Benchmark for alpha-Bi2Te3

Highest zone-center phonon (calculated without LO-TO splitting): expt.: 138.7 cm⁻¹ (rhombohedral tetradymite-type, single crystal, 15 K, polarized Raman) | calculated: GGA-PBE 137 cm⁻¹; r2SCANh 148 cm⁻¹; PET-OMAD, harmonic, on a structure that the potential relaxed and DFT didn't 131 cm⁻¹; PBE0 150 cm⁻¹; MS2 142 cm⁻¹; vdW-DF2 125 cm⁻¹; r²SCAN 144 cm⁻¹; LDA 140.9 cm⁻¹; GGA-PBEsol 139 cm⁻¹; vdW-DF-C09 147.7 cm⁻¹; PBE+D3 141 cm⁻¹; HSE 148 cm⁻¹; r2SCAN+rVV10, harmonic 146 cm⁻¹; BEEF-vdW 135 cm⁻¹
C13: expt.: 27.04 GPa (single crystal, 300 K, sound velocity); 27 GPa (280 K, ultrasound) | calculated: HSE06+D3 29.4 GPa; r²SCAN 8.2 GPa; LDA 29.2 GPa; HSEsol 17.7 GPa; PBE0 8 GPa; GGA-PBE 6.9 GPa; r2SCAN+D3 17.7 GPa; MS2 7.4 GPa; r2SCAN0 9.9 GPa; BEEF-vdW 4.6 GPa; revPBE+D3 30.5 GPa; vdW-DF3-opt2 20.2 GPa; revTPSS 14.7 GPa; GGA-PBEsol 23.1 GPa
Formation energy: expt.: -77.4 kJ/mol, or -0.16 eV/atom (formation enthalpy, 298 K); -78.7 kJ/mol, or -0.163 eV/atom (formation enthalpy, hexagonal, 298 K) | calculated: GGA-PBE -0.24 eV/atom; PET-OMATPES (a learned potential that was trained on r2SCAN), at its own relaxed structure and not DFT's -0.292 eV/atom; rVV10 -0.227 eV/atom; PBE0 -0.26 eV/atom; r2SCAN+U+rVV10 -0.271 eV/atom; HSE06+D3 -0.259 eV/atom; GGA-PBEsol -0.206 eV/atom; r2SCAN0 -0.262 eV/atom; PBE+D3 -0.231 eV/atom; r2SCAN+rVV10 -0.271 eV/atom; r²SCAN -0.271 eV/atom; LDA -0.212 eV/atom; the RPA on formation and cohesion (on r2SCAN's orbitals) -0.25 eV/atom; PET-MAD (a learned potential that was trained on r2SCAN), at its own relaxed structure and not DFT's -0.29 eV/atom
C66: expt.: 23.35 GPa (single crystal, 300 K, sound velocity) | calculated: r2SCAN+D4 24.7 GPa; GGA-PBE 20.2 GPa; r2SCAN+D3 25.6 GPa; PBE0 22 GPa; HSEsol 26.9 GPa; vdW-DF-cx 26 GPa; MS2 22.4 GPa; GGA-PBEsol 27 GPa; vdW-DF2 18.8 GPa; HSE06+D3 32.2 GPa; LDA 29.6 GPa; r²SCAN 21.8 GPa; PBE+D3 28.1 GPa; rVV10 23.3 GPa
Longitudinal speed of sound: expt.: 2600 m/s, or 2.6 km/s (bulk reference value); 2.8 km/s (polycrystal, 300 K, resonant ultrasound) | calculated: MS2 2.07 km/s; GGA-PBEsol 2.81 km/s; BEEF-vdW 1.87 km/s; r2SCAN+rVV10 2.66 km/s; LAK 2.38 km/s; vdW-DF2 2.39 km/s; optB88-vdW 2.59 km/s; GGA-PBE 1.97 km/s; rev-vdW-DF2 2.65 km/s; r²SCAN 2.14 km/s; revPBE+D3 3.07 km/s; LDA 3.01 km/s; OFR2 2.36 km/s; r2SCAN+D4 2.55 km/s
Bulk modulus: expt.: 28.1 GPa (powder, equation-of-state fit below 3.2 GPa); 37.4 GPa (at room temperature); 32.5 GPa (alpha, rhombohedral tetradymite) | calculated: r²SCAN 19.8 GPa; GGA-PBE 14.1 GPa; r2SCAN, Reuss's bound, as under hydrostatic pressure 13 GPa; revTPSS, Reuss's bound, as under hydrostatic pressure 22 GPa; r2SCANh, Reuss's bound, as under hydrostatic pressure 16.1 GPa; PBEsol, Reuss's bound, as under hydrostatic pressure 32.8 GPa; MS2 15.1 GPa; HSE06+D3 42 GPa; optB86b-vdW 28.8 GPa; r2SCAN0, Reuss's bound, as under hydrostatic pressure 16.1 GPa; GGA-PBEsol 33.9 GPa; MS2, Reuss's bound, as under hydrostatic pressure 9.62 GPa; PBE0 17.3 GPa; LDA 40.7 GPa